When MnSb (P63/mmc) is measured, the volume is 21.57 Å³/atom (diffraction).
Q: What does r2SCAN meta-GGA give for hexagonal manganese antimonide?
A: The volume is 22 Å³/atom.

Task: estimate the r2SCAN meta-GGA result for Ca₂Pd₃Au (space group R3̄m).
Answer: volume 19 Å³/atom

Q: What does r2SCAN meta-GGA give for Mg₃Ga (space group Pm3̄m)?
A: The volume is 20 Å³/atom.

Q: What does r2SCAN meta-GGA give for InTi4N3 (space group P63/mmc)?
A: The volume is 12 Å³/atom.